Calculated properties

Within PBEsol+DMFT, TaVCrRu (space group P4mm, No. 99) is found to have a calculated band gap Eg of 0.0 eV.
SrCa₂Se₃ (space group P3̄m1, No. 164) was studied in GGA-PBEsol (remark: without LO-TO splitting), where its highest Γ-point phonon frequency equals 250 cm⁻¹.
MgGeAs₂O₈ (space group C2/m, No. 12) was studied in WC, where its electron effective mass equals 0.38 m₀.
RbNa₂SbO₄ (space group I4̄2m, No. 121) (+3% biaxial strain in the (001) plane, other dimensions held) was studied in GGA-PBEsol, where its E_strained − E_unstrained equals 9.297 meV atom⁻¹ and its mean in-plane normal stress in the tension-positive convention equals 2.891 GPa.
Within PBEsol+D3, CsInO2 (space group R-3m) is found to have a lowest zone-center optical phonon frequency (negative if imaginary) of 60.05 cm⁻¹.
Within BLYP, NbMoN (space group P4/nmm, No. 129) (-2% biaxial strain in the (001) plane) is found to have an electronic DOS in a window of about ±0.2 eV centered on the Fermi energy of 0.304 states/eV per atom, an E_strained − E_unstrained of 19.02 meV atom⁻¹ and a mean in-plane normal stress in the tension-positive convention of -11.96 GPa.
Zr₂NbMo₃ (space group R3̄m, No. 166) was studied in DFT-LDA, where its average volume per atom equals 18 Å^3/atom.
Zr₂S₂SeTe (space group P3m1, No. 156) was studied in HSE, where its calculated band gap Eg equals 0.0 eV.
SbPO4 (space group Cmcm) was studied in DFT-LDA, where its lowest zone-center optical phonon frequency (negative if imaginary) equals -34.62 cm⁻¹.
YScIn₂N₄ (space group Pmm2, No. 25) was studied in r²SCAN, where its electron effective mass equals 0.24 m₀.
Within vdW-DF-cx, Ca₆Si₂O (space group Fm3̄m, No. 225) is found to have a calculated band gap Eg of 0.2 eV.
Within DFT-LDA, Cd₄Al (space group Immm, No. 71) is found to have an average volume per atom of 19 Å^3/atom.
ScTe (space group P4/nmm, No. 129) was studied in DFT-LDA, where its average volume per atom equals 23 Å^3/atom. In experiments on ScTe (P63/mmc), the volume is 24.71 Å³/atom (293 K, diffraction).
Within CHGNet 0.3.0 (machine-learned potential), Cs2MoOCl5 (space group I4mm) (remark: without LO-TO splitting) is found to have a highest Γ-point phonon frequency of 904 cm⁻¹.
Within HSE, Sc₂RuFe (space group P4/mmm, No. 123) (remark: doubtful) is found to have an E_f of -0.4 eV per atom.
Within r2SCAN+SOC, TaW₃ (space group Immm, No. 71) (+2% biaxial strain in the (001) plane) is found to have a calculated band gap Eg of 0.0 eV.
MgGa₂GeN₄ (space group I4̄2m, No. 121) (-1.5% uniaxial strain along [001]) was studied in GGA-PBEsol (remark: without LO-TO splitting), where its highest Γ-point phonon frequency equals 711 cm⁻¹.
Within HSE, ordered Ge₀.₂Si₀.₈ (space group I4̄m2, No. 119) (at 0.5 GPa) is found to have a calculated band gap Eg of 1.0 eV. Experiment gives Ge0.2Si0.8 (alloy, amorphous) an optical gap of 1.62 eV (film, hydrogenated (a-Si1-xGex:H), glow discharge).
RhNiAl₂ (space group Pmma, No. 51) was studied in SevenNet-l3i5 (machine-learned potential), where its E_f equals -0.9 eV per atom.
Mn₃Si (space group Pm3̄m, No. 221) was studied in SevenNet-0 (machine-learned potential) (remark: without LO-TO splitting), where its highest Γ-point phonon frequency equals 264 cm⁻¹.
MgZn₃S₃Se (space group Amm2, No. 38) was studied in PBEsol0, where its calculated band gap Eg equals 3.7 eV.
Hf₃Te₂SeH₃I₃ (space group Cm, No. 8) was studied in DFT-LDA, where its calculated band gap Eg equals 1.3 eV.
Mg5S2Se3 (space group Imm2) was studied in r²SCAN, where its average volume per atom equals 25 Å^3/atom.
NaLiCdTiO₄ (space group I4̄, No. 82) (-3% biaxial strain in the (001) plane) was studied in r²SCAN, where its calculated band gap Eg equals 3.4 eV.